{"compound": "Pt9InSn2", "space_group": "P4/mmm", "method": "AM05", "density of states within about 0.4 eV of the Fermi energy [states/eV per atom]": 0.458}
{"compound": "GaPd4Y2Ge3", "space_group": "#21", "system": "arsenic replacing germanium (4-fold site), 1 of 9 replaced", "method": "r2SCAN", "cell length a [Å]": 5.969, "lattice parameter b [Å]": 5.955, "unit-cell parameter c [Å]": 10.28, "mean dopant–neighbour distance over the 4 closest atoms [Å]": 2.513, "per-atom volume change ΔV/V_0 [%]": 0.229}
{"compound": "SnPt2SrAs", "space_group": "#11", "system": "(010) facet, 4.5-Å-thick slab", "method": "rMS-RPBEl", "γ_surf [J m-2]": 0.6}
{"compound": "β-NaFeO2-type lithium thioindate", "system": "(100) facet, 3.4-Å-thick slab", "lab value": "bulk LiInS2 (Pna21): band gap = 3.59 eV (298 K)", "method": "PBEsol", "calculated minimum direct energy gap [eV]": 2.408}
{"compound": "La8As5P", "space_group": "#82", "system": "neutral lanthanum monovacancy (3-fold site), 28 atoms/cell", "method": "r2SCAN", "average outward displacement of the defect's nearest neighbors [Å]": 0.202, "maximum atomic displacement in the host lattice [Å]": 0.362}
{"compound": "Sn2AlLa9", "space_group": "#123", "system": "neutral lanthanum monovacancy (site 2 of 4), pure-element reservoirs, 24-atom supercell", "method": "HSE06", "remark": "doubtful: it includes the strain energy of another functional's geometry", "E_f [eV]": 1.2}
{"compound": "CuLa2SbS5", "space_group": "#46", "system": "bismuth replacing antimony, 1 of 4 replaced", "lab value": "undoped CuLa2SbS5 (Ima2): band gap = 2.06 eV", "method": "TM", "calculated widest gap in the density of states around E_F [eV]": 1.544, "calculated occupied-unoccupied gap [eV]": 1.544}
{"compound": "Y8SbAs3Te4", "space_group": "#166", "system": "neutral hydrogen interstitial, pure-element reservoirs, 32-atom supercell", "method": "r2SCAN", "E_f [eV]": 0.0}
{"compound": "Cu2Pt", "system": "film with its surfaces parallel to the (001) planes, thickness ≈ 11 Å, Fe substituted for the outermost Cu", "method": "r2SCAN+SOC", "calculated band gap E_g [eV]": 0.0}
{"compound": "Rh3NbTi2", "space_group": "#123", "system": "neutral rhodium antisite on the titanium site, pure-element reservoirs, 24-atom supercell", "method": "r2SCAN", "remark": "doubtful", "E_f [eV]": 1.1}
{"compound": "AlNi3Ca2Si4", "space_group": "#115", "system": "neutral nickel monovacancy (5-fold site), 30 atoms/cell", "method": "HSE06", "density of states within about 0.4 eV of the Fermi energy [states/eV per atom]": 0.307}
{"compound": "RuFeSr2O6", "space_group": "#225", "method": "LDA+SOC", "density of states within about 0.4 eV of the Fermi energy [states/eV per atom]": 0.599, "largest local magnetic moment (spin contribution) [μB]": 3.277, "largest magnitude of the atomic orbital moment μ_L [μB]": 0.047}
{"compound": "Al6ZrSc2", "space_group": "#191", "system": "hafnium replacing zirconium, 1 of 6 replaced", "method": "LDA", "density of states within about 0.4 eV of the Fermi energy [states/eV per atom]": 0.384}
{"compound": "Ru3Nb", "space_group": "#194", "system": "(0001) facet, 6.5-Å-thick slab", "method": "rVV10", "work function [eV]": 4.9}
{"compound": "Ir2Cr", "space_group": "#189", "method": "PBEsol", "density of states within about 0.4 eV of the Fermi energy [states/eV per atom]": 0.941}
{"compound": "IrSbS", "space_group": "Pca21", "system": "(010) surface, 12.0 Å film", "method": "r2SCAN", "conduction band minimum below the vacuum level [eV]": 4.6}
{"compound": "Pb3SSe2", "space_group": "#164", "system": "(11-20) facet, 6.4-Å-thick slab", "method": "r2SCAN", "valence band maximum below the vacuum level [eV]": 4.4}
{"compound": "RhRb3Cl5F", "space_group": "#8", "method": "HSE06", "V/N [Å³ per atom]": 34}
{"compound": "Au7Pd5Ba", "space_group": "#5", "system": "neutral gold monovacancy (next to 8 Au, 1 Ba and 5 Pd), 26 atoms/cell", "method": "r2SCAN", "average outward displacement of the defect's nearest neighbors [Å]": -0.040, "maximum atomic displacement in the host lattice [Å]": 0.247}
{"compound": "ZnCd5S6", "space_group": "#6", "system": "neutral cadmium monovacancy (site 4 of 5), pure-element reservoirs, 24-atom supercell", "method": "PBEsol", "remark": "doubtful", "E_f [eV]": 3.9}
{"compound": "ZnAu2Mg3", "space_group": "#123", "system": "(110) facet, 11.7-Å-thick slab", "method": "LDA", "density of states within about 0.2 eV of the Fermi energy [states/eV per atom]": 0.333}
{"compound": "Sn2Al3PdMg3", "space_group": "#189", "method": "TPSS", "density of states within about 0.4 eV of the Fermi energy [states/eV per atom]": 0.281}
{"compound": "Al3Sc9O2", "space_group": "#164", "system": "zinc replacing aluminum (site 1 of 2), 1 of 6 replaced", "method": "PBEsol", "density of states within about 0.4 eV of the Fermi energy [states/eV per atom]": 0.824}
{"compound": "Sn2TiBaO6", "space_group": "#99", "method": "PBEsol", "V/N [Å³ per atom]": 13}